* Ca7LaN3 (P3m1): rev-vdW-DF2 E_f -0.72 eV per atom
* LuTiTaO6 (P21/c): HSE06 hybrid DFT E_f -3.30 eV per atom
* Zr3In (Pm-3m): r²SCAN+rVV10 E_f -0.31 eV per atom
* Ir2NbAl (Fm-3m): DFT (PBEsol) E_f -0.49 eV per atom
* As2Te2Se (R-3m): r²SCAN+rVV10 E_f -0.05 eV per atom
* SiTe2 (R-3m): optB86b-vdW E_f 0.06 eV per atom
* AgZn2InPo4 (I-42m): HSE06 hybrid DFT E_f -0.32 eV per atom
* Ni2MnGa (I4/mmm): r²SCAN+rVV10 E_f -0.40 eV per atom; vs experiment: Ni2MnGa (Fm-3m): formation enthalpy = -119.2 kJ/mol (298 K, direct reaction calorimetry)
* NaCd2Bi2 (P4/nmm): r²SCAN+rVV10 E_f -0.10 eV per atom
* CaMg(AsO4)F (C2/c): r2SCAN meta-GGA E_f -2.73 eV per atom
* Y2CSe (R-3m): rev-vdW-DF2 E_f -1.28 eV per atom
* SrMg2(AsO4)2 (R-3): r2SCAN meta-GGA E_f -2.31 eV per atom
* BaNiO3 (P63cm): HSEsol E_f -1.85 eV per atom
* Nd2RhAg (P21/m): r2SCAN meta-GGA E_f -0.52 eV per atom
* NaCuZrS3 (Cmcm): r2SCAN meta-GGA E_f -1.41 eV per atom
* TaNb2VTe8 (P-3m1): r2SCAN meta-GGA E_f -0.46 eV per atom
* La4GeTe3 (Cmmm): r²SCAN+rVV10 E_f -1.71 eV per atom
* Ba3Ir (Pnma): r2SCAN meta-GGA E_f -0.14 eV per atom
* MgCr4S8 (F-43m): r2SCAN meta-GGA E_f -0.99 eV per atom
* Tb2FeC4 (Ibam): r2SCAN meta-GGA E_f -0.35 eV per atom
* V3Rh5 (Amm2): r2SCAN meta-GGA E_f -0.42 eV per atom
* LiLa4NiO8 (Cmmm): r²SCAN+U E_f -3.16 eV per atom
* YAsP4 (P21/m): r2SCAN meta-GGA E_f -0.63 eV per atom
* CsZnI3 (Cmc21): r²SCAN+rVV10 E_f -1.15 eV per atom